First-principles data

ordered Cd0.5Hg0.5S, (11-20) film, film thickness ~8 Å, {110}-oriented with respect to the parent cubic axes, Te in place of the outermost S | HSE06@PBE | E_vac − E_CBM 3.93 eV
Zr2CN [R-3m], (10-10) facet, 3.8 Å slab | DFT (r2SCAN) (remark: doubtful: it includes the strain energy of another functional's geometry) | surface energy per unit area 2.68 J/m^2
FeB-type LaSi [Pnma] | DFT-PBE | formation energy from the elements -0.74 eV atom⁻¹; vs experiment: formation enthalpy = -130 kJ/mol (298 K)
rock-salt RbF, (001) facet, 8.6 Å slab | AM05 | surface energy per unit area 0.18 J/m^2
clinoenstatite-type MgGeO3, (001) facet, 10.2 Å slab | DFT (r2SCAN) (remark: doubtful: it includes the strain energy of another functional's geometry) | surface energy per unit area 1.28 J/m^2
InTe, sheet | DFT-PBEsol | E_vac − E_CBM 3.71 eV
CuGaO2 [Pna21], (100) surface, 13.3 Å film | hybrid DFT (HSE06) | calculated direct gap Eg,dir 1.171 eV; vs experiment: CuGaO2 (Pna21): optical gap = 1.47 eV (at an unstated temperature, by diffuse reflectance, on a powder)
hexagonal diamond Si [P63/mmc], (11-20) facet, 7.7 Å thick hydrogen-passivated film | DFT (r2SCAN) | E_vac − E_CBM 3.12 eV
ScAlIn2O6 [R3] | DFT (r2SCAN) | atomic volume 11.4 Å³/atom
In2CS [R3m], (11-20) surface, 7.6 Å film | DFT-PBE (remark: doubtful: it includes the strain energy of another functional's geometry) | surface energy per unit area 0.73 J/m^2
In4P2AsSb [Cm], (010) surface, 6.6 Å film | DFT (r2SCAN) | IP 5.18 eV
rock-salt SrS | PBE0@PBE | calculated direct gap Eg,dir 4.790 eV; vs experiment: smallest direct gap = 4.83 eV (NaCl structure, 2 K, at X)
Re3Al [Cmcm], Ga at the Al position (Ga_Al), site fraction 1/6 | LAK | mean density of states in a window of roughly ±0.4 eV centred on EF 0.586 states/eV per atom
BN, C at the N position (C_N) in a sheet, site fraction 1/16 | DFT-PBEsol | net μ_spin per cell 1 Bohr magnetons | maximum site-projected spin moment 0.209 Bohr magnetons
Cd3S2Se [P3m1], (11-20) facet, 6.4 Å slab | DFT-PBE | surface energy per unit area 0.34 J/m^2
Sb2Se3, sheet | DFT-PBEsol | E_vac − E_CBM 4.92 eV